First-principles data

According to phonons at Γ and the response to a field (r²SCAN), RbF·H2O (Pnma) has a static permittivity, as AMSET was given it of 5.6 and a polar phonon's effective energy of 29 meV.
At the r²SCAN level, SrMnPF (P4/nmm) shows a largest atomic moment of 3.74 μB, a magnetisation of 0.00 T and a lead of parallel spins over the best other order of -559 meV per magnetic atom.
According to QSGW, InAl2As3 (#9) has a least direct gap by QSGW of 2.49 eV.
According to r²SCAN with independent particles and HSE06's gap, at 589 nm, Mg2ZnTe3 (#36) has a birefringence at 589 nm, if that lies below the direct gap of 0.029 and a refractive index at 589 nm, if that lies below the direct gap of 2.58.
According to r²SCAN, of the electrons alone, at long wavelengths, pseudobrookite-type Sc2TiO5 has a birefringence of 0.065 and a refractive index of 2.107.
According to PBEsol, Ga2Te3 (#9) has a largest coupling of a shear thickness vibration of 0.6 %, a largest transverse coefficient e31,f of a clamped film of 0.16 C/m² and a largest harvesting figure e31,f²/ε of 0.2 GPa.
According to HSE06, rutile GeO2 (P42/mnm) has a static dielectric constant of 12.9. In experiments on GeO2 (P42/mnm), the static permittivity is 14.5 (single crystal, in the basal plane, infrared reflectance).
At the HSEsol level, cubic Mg2Si shows a theoretical least direct gap of 2.56 eV, a density of 2.03 g/cm³ and an energy above competing phases of -58 meV/atom. Experimentally, it has a smallest direct gap of 2.17 eV and a density of 1.99 g/cm³ (cubic, 298 K).
At the r²SCAN level, BaZnPF (#129) shows a shear modulus of 34 GPa and a Young's modulus of 86 GPa.
At the r²SCAN+rVV10, for the best-conducting or the mean polarisation level, Nb8Mo (#69) (remark: above a zero of ε1 at 2.40 eV that is too damped to count) shows an energy of the lowest plasmon for the best-conducting or the mean polarisation of 10.82 eV.
At the an optimally tuned hybrid (PBE-based, with a spin-orbit correction) level, Rb2Cd(CO3)2 (#166) shows a theoretical excess of the least direct gap over the band gap, by the optimally tuned hybrid of 0.00 eV.
According to Meep, on r²SCAN, MoMn3B4 (Pm) has a wire-grid extinction ratio at 365 nm of 31.2 dB and a wire-grid transmittance at 365 nm of 65 %.
According to HSE06, matlockite-type NdOCl (remark: 4f levels left out) has a theoretical band gap of 6.06 eV. Experiment gives NdOCl (P4/nmm) a band gap of 4.57 eV (nanostructure).
According to the Boltzmann equation for a metal (r²SCAN, scaled by Ziman's formula, with PBEsol's spin-orbit correction), ScHf4N5 (#87) has a phonon-limited resistivity at 77 K by Ziman's formula in r2SCAN, with any correction for spin-orbit coupling of 1.64 μΩ cm.
At the r²SCAN level, In3GeO6 (#36) shows a volume of 12.9 Å³/atom.
At the r²SCAN level, Sr2GeO4 (#164) shows a bulk modulus of 72 GPa.